{"formula": "hexagonal Mg3Pd2Ag3", "sg": "P-62m", "xc": "PBEsol", "remark": "without LO-TO splitting", "highest phonon wavenumber at q = 0 (without LO–TO splitting) [cm-1]": 300}
{"formula": "orthorhombic NbW3", "sg": "Immm", "case": "at 8 GPa", "xc": "r2SCAN", "remark": "without LO-TO splitting", "highest phonon wavenumber at q = 0 (without LO–TO splitting) [cm-1]": 276}
{"formula": "orthorhombic ordered In0.25Ga0.5Al0.25As", "sg": "Pmm2", "case": "+2.4% biaxial strain in the (100) plane", "xc": "SOGGA", "remark": "doubtful: the gap is so narrow that the bands may be crossed or inverted", "theoretical lowest direct bandgap [eV]": 0.125}
{"formula": "monoclinic magnesium metagermanate", "sg": "P21/m", "experimental value": "MgGeO3 (R-3): highest zone-centre phonon = 719 cm⁻¹ (powder, 293 K, Raman spectroscopy)", "xc": "rVV10", "remark": "without LO-TO splitting", "highest phonon wavenumber at q = 0 (without LO–TO splitting) [cm-1]": 810}